At the PET-MAD-S 1.6 (machine-learned potential) level, LiCaP (lithium calcium phosphide) (space group P4/nmm) (remark: without LO-TO splitting) shows a maximum zone-center phonon frequency (no LO-TO splitting) of 426 cm^-1.

At the HISS level, Zn2TiO4 (space group Imma) (remark: without LO-TO splitting) shows a maximum zone-center phonon frequency (no LO-TO splitting) of 730 cm^-1. When Zn2TiO4 (alloy, Fd-3m) is measured, the highest zone-centre phonon is 721 cm⁻¹ (295 K, polarized Raman).

At the PBEsol level, zinc-blende HgSe (-1.5% uniaxial strain along [111]) (remark: without LO-TO splitting) shows a maximum zone-center phonon frequency (no LO-TO splitting) of 127 cm^-1. As measured, unstrained HgSe (F-43m) has a highest zone-centre phonon of 132 cm⁻¹ (far-infrared reflectivity).

According to MACE-MPA-0 (machine-learned potential), GdTi2Mn3 (space group P4/mmm) (remark: not the ground state; without LO-TO splitting) has a maximum zone-center phonon frequency (no LO-TO splitting) of 210 cm^-1.

At the HSE12 level, the La-Y-Bi compound LaYBi2 (space group R-3m) (remark: without LO-TO splitting) shows a maximum zone-center phonon frequency (no LO-TO splitting) of 163 cm^-1.

At the HSE06 level, HfIrSb (hafnium iridium antimonide) (space group F-43m) (on the lattice of TiIrSb) (remark: without LO-TO splitting) shows a maximum zone-center phonon frequency (no LO-TO splitting) of 211 cm^-1.

At the PET-OMat-S (machine-learned potential) level, the Zr-Pt-Ni-Ga compound ZrPtNiGa (space group P-6m2) (remark: without LO-TO splitting) shows a maximum zone-center phonon frequency (no LO-TO splitting) of 220 cm^-1.

According to HSE06, BAl4N2As3 (space group I-4m2) (remark: without LO-TO splitting) has a maximum zone-center phonon frequency (no LO-TO splitting) of 650 cm^-1.